{"compound": "Zn7SeS5Te", "space_group": "Cm", "method": "DFT-HSE06", "computed E_g [eV]": 2.0}
{"compound": "Mn3Ge4S3Se4", "space_group": "R3m", "method": "DFT-PBEsol", "remark": "not the ground state", "density of states N(E) averaged over approximately E_F ± 0.4 eV [states/eV per atom]": 0.288, "spin polarisation near the Fermi level [%]": 0.76, "max. atomic spin moment m_s [μB]": 4.225}
{"compound": "Mn2CoIn", "space_group": "F-43m", "system": "-1.5% biaxial strain in the (111) plane", "expt.": "unstrained Mn2CoIn (F-43m): saturation moment per atom 0.475 μB (polycrystal, 5 K, SQUID)", "method": "optPBE-vdW", "remark": "not the ground state", "total magnetic moment per atom [μ_B/atom]": 1.9}
{"compound": "Ba2TaVN6", "space_group": "Amm2", "method": "DFT-PBEsol", "remark": "doubtful: the cell and its end members may not have kept one structure", "ΔH_mix relative to BaVN3 (Cmcm) and BaTaN3 (Cmcm) [meV per atom]": 12.70}